{"formula": "trigonal PbSi3O8", "sg": "P3221", "xc": "DFT (r2SCAN)", "electrons' distance to the next band at their edge [eV]": 0.55, "holes' least distance to the next band, among the states near their edge [eV]": 0.01, "hole mass in the lightest direction [mₑ]": 2.62, "hole mass in the heaviest direction [mₑ]": 34.97, "distance from the holes' edge to the other spin's [eV]": 0.00, "holes' distance to the next band at their edge [eV]": 0.05}
{"formula": "orthorhombic RhZr3O", "sg": "Cmcm", "xc": "r2SCAN+rVV10", "remark": "without scattering by electrons; metallic, and in good metals electrons carry most of the heat; the lattice part leaves out scattering by electrons, so may be too high", "lattice thermal conductivity along a at 300 K by the Boltzmann equation in r2SCAN [W/(m K)]": 5.42, "lattice thermal conductivity along b at 300 K by the Boltzmann equation in r2SCAN [W/(m K)]": 3.69, "lattice thermal conductivity along c at 300 K by the Boltzmann equation in r2SCAN [W/(m K)]": 4.98, "mean lattice thermal conductivity with one isotope of each element at 300 K by the Boltzmann equation in r2SCAN [W/(m K)]": 4.78, "lattice thermal conductivity in its best direction at 300 K by the Boltzmann equation in r2SCAN [W/(m K)]": 5.42}
{"formula": "tetragonal Ag4O3", "sg": "I41/amd", "xc": "DFT (r2SCAN)", "remark": "the magnetic order is undecided", "largest atomic moment [μB]": 0.26, "magnetisation [T]": 0.00, "lead of parallel spins over the best other order [meV per magnetic atom]": -4}
{"formula": "tetragonal ZrOTe", "sg": "P4/nmm", "xc": "MPB, on r2SCAN with the gap of HSE06", "remark": "the shortest wavelength that was tried", "shortest wavelength at which a waveguide's dispersion is anomalous [nm]": 1016}
{"formula": "rutile manganese(II) fluoride", "xc": "DFT (r2SCAN)", "theoretical band gap [eV]": 3.00, "observed": "band gap = 9.0 eV (rutile)"}
{"formula": "orthorhombic strontium iodide", "sg": "Pbca", "xc": "HSE06+D3", "highest vibration at Γ, without the longitudinal shift, in HSE06 [cm⁻¹]": 151, "scattering efficiency of the strongest Raman line above 50 cm⁻¹ in HSE06 [10⁻⁹ per cm and steradian]": 21.1, "share of the strongest Raman line in the spectrum's area, in HSE06 [%]": 21, "scattering efficiency of all the Raman lines above 50 cm⁻¹, longitudinal ones aside, in HSE06 [10⁻⁹ per cm and steradian]": 98.2, "frequency of the strongest Raman line in HSE06 [cm⁻¹]": 50}
{"formula": "hexagonal SrNaAs", "sg": "P-62m", "xc": "derived from AMSET without the carriers' screening of phonons (r2SCAN's bands fitted to HSE06's, with spin-orbit coupling), and from the phonons' Boltzmann equation (r2SCAN+rVV10)", "peak figure of merit with holes at 900 K for the lattice scaled from 300 K": 0.318}
{"formula": "orthorhombic Cu6Th5", "sg": "Cmmm", "xc": "DFT (r2SCAN)", "net magnetic moment [μB per atom]": 0.00}
{"formula": "cubic TiCr3N4", "sg": "Pm-3m", "xc": "DFT (r2SCAN)", "mean absorption of a small sphere in water from 400 to 700 nm [μm² per μm³]": 14.8}
{"formula": "hexagonal tungsten tetraboride", "sg": "P63/mmc", "xc": "DFT (r2SCAN)", "theoretical band gap [eV]": 0.00}
{"formula": "1T-titanium ditelluride", "sg": "P-3m1", "xc": "r2SCAN+D4, with independent particles", "film's extinction coefficient k at 193 nm": 0.99, "film's refractive index n at 193 nm": 1.59}
{"formula": "pavonite (Bi3AgS5)", "xc": "hybrid DFT (HSE06)", "theoretical band gap [eV]": 1.07, "observed": "band gap = 0.6 eV (polycrystal, 295 K, diffuse reflectance absorption edge)"}
{"formula": "tetragonal Ga5CoTi", "sg": "P4/mmm", "xc": "DFT (r2SCAN)", "net magnetic moment [μB per atom]": 0.00}
{"formula": "3R-zirconium dichloride", "xc": "r2SCAN's bands fitted to HSE06's (with spin-orbit coupling)", "band gap of the bands used, in HSE06 with spin-orbit coupling [eV]": 1.35}
{"formula": "triclinic Ti3Y4O12", "sg": "P1", "xc": "DFT (r2SCAN)", "net magnetic moment [μB per atom]": 0.00}
{"formula": "orthorhombic V3B4", "sg": "Immm", "xc": "time-dependent r2SCAN", "main peak of electron energy loss by TDDFT [eV]": 24.9}
{"formula": "tetragonal Ag2BaKTe4", "sg": "I4mm", "case": "(118) facet", "xc": "r2SCAN+rVV10", "surface energy [J/m²]": 0.51}
{"formula": "monticellite (calcium magnesium orthosilicate)", "sg": "Pnma", "xc": "DD-RSH-CAM", "theoretical band gap [eV]": 8.87}
{"formula": "Ni2CuB", "sg": "C2/m", "xc": "DFT (r2SCAN)", "resistivity at 300 K of a square wire 8 nm wide in r2SCAN, with any correction for spin-orbit coupling [μΩ cm]": 16.0, "Drude lifetime of the electrons at 300 K in r2SCAN, with any correction for spin-orbit coupling [fs]": 23.7, "phonon-limited resistivity at 77 K by Ziman's formula in r2SCAN, with any correction for spin-orbit coupling [μΩ cm]": 1.09, "plasma energy in r2SCAN, with any correction for spin-orbit coupling [eV]": 4.74, "rise of the phonon-limited resistivity with temperature at 300 K in r2SCAN, with any correction for spin-orbit coupling [% per K]": 0.406, "ratio of the highest to the lowest resistivity by direction in r2SCAN, with any correction for spin-orbit coupling": 2.00}
{"formula": "Li4Zn(PO4)2", "sg": "P21/c", "xc": "r2SCAN+U", "density [g/cm³]": 2.91, "energy above competing phases [meV/atom]": 3}
{"formula": "monoclinic palladium selenate", "sg": "C2/c", "xc": "DFT (r2SCAN)", "shear modulus [GPa]": 12, "Young's modulus [GPa]": 31}
{"formula": "orthorhombic ZnTi3O", "sg": "Cmcm", "xc": "DFT (r2SCAN)", "net magnetic moment [μB per atom]": 0.00}
{"formula": "tetragonal Ba10Sb4O3", "sg": "I4/mmm", "case": "(110) facet", "xc": "DFT (r2SCAN)", "surface energy [J/m²]": 0.41}
{"formula": "spinel zinc indate", "sg": "Fd-3m", "xc": "hybrid DFT (HSE06)", "lattice thermal conductivity along a at 300 K by the Boltzmann equation in HSE06 [W/(m K)]": 17.13, "lattice thermal conductivity along b at 300 K by the Boltzmann equation in HSE06 [W/(m K)]": 17.13, "lattice thermal conductivity along c at 300 K by the Boltzmann equation in HSE06 [W/(m K)]": 17.13, "free path beyond which half of the heat is carried at 300 K by the Boltzmann equation in HSE06 [nm]": 112.6, "mean lattice thermal conductivity with one isotope of each element at 300 K by the Boltzmann equation in HSE06 [W/(m K)]": 17.30, "share of the heat-carrying phonons' scattering that is by four-phonon collisions at 300 K by the Boltzmann equation in HSE06 [%]": 4.8}